2H delafossite CuAlO2 by MACE-MPA-0 (machine-learned potential) → Hill-averaged shear modulus G_H 73.94 GPa, Young's modulus E in the Hill approximation 193.4 GPa, second-order elastic constant C11 277.8 GPa, second-order elastic constant C12 86.47 GPa, second-order elastic constant C13 85.52 GPa, second-order elastic constant C33 484.5 GPa
trigonal Ga2Al2N3As (space group P3m1), -2% uniaxial strain parallel to [11-20] by GGA-PBE → average lateral strain 0.491 %
zincblende GaAs by r²SCAN → m_h* (harmonic average over directions) 0.116 m_0, temperature of fusion (T_fus) 1524 K [experiment: hole mass 0.45 m_e (valence band mass), melting point 1511 K (cubic)]
tetragonal ScGaN2 (space group P-4m2), +3% uniaxial strain parallel to [100] by GW (G0W0 from PBEsol) → computed min. direct gap 3.581 eV
InGaO3 (space group Cm), -3.6% uniaxial strain along [010], other dimensions held by GGA-PBE → computed min. direct gap 1.426 eV [experiment: unstrained InGaO3 (β-Ga2O3 type, C2/m): band gap 3.3 eV (approximate)]
InGa3N3Sb (space group P3m1), -2% biaxial strain in the (0001) plane by LDA → density of electronic states g(E) within roughly 0.2 eV on either side of the Fermi level 0.138 states/eV per atom
orthorhombic PdCuSn8 (space group C222), -2.4% uniaxial strain parallel to [100] by GGA-PBE → volume per atom 24.7 Å3/atom
ZrSSe, sheet by GGA-PBEsol → electron effective mass 0.39 m_0
orthorhombic GaAl6PAs6 (space group Imm2) by PBE+D3 (remark: doubtful) → electron effective mass 0.35 m_0
NaF2, sheet by HSE06 → computed band gap 0.00 eV
cubic Cs2VPbI6 (space group Fm-3m) by PET-OMat-S (machine-learned potential) (remark: without LO-TO splitting) → ω_max(Γ) 156 cm-1
orthorhombic Ag3CuPd2Sn2 (space group Amm2) by PET-OMat-S (machine-learned potential) → Hill-averaged shear modulus G_H 24.26 GPa, Young's modulus E in the Hill approximation 67.38 GPa, ν (Hill average) 0.389, speed of sound (longitudinal, polycrystalline) 3.663 km/s, isotropic aggregate V_S 1.562 km/s, Debye temperature derived from elastic moduli 202.5 K
orthorhombic ZrHf3O8 (space group C222), biaxial ε_∥ = +2%, (010) plane by GGA-PBEsol → average in-plane normal stress (+ tensile, − compressive) 5.740 GPa
CeB6 (space group Pm-3m) by r²SCAN (remark: without LO-TO splitting) → ω_max(Γ) 1298 cm-1 [experiment: highest zone-centre phonon 1271 cm⁻¹ (single crystal, 300 K, Raman scattering)]
trigonal ScBN2 (space group P3m1) by SCAN (remark: doubtful) → electron effective mass 0.87 m_0
rhombohedral TlGeI3 (space group R3m), +1.6% [0001] uniaxial strain, lateral dimensions fixed by r²SCAN → electron effective mass 0.35 m_0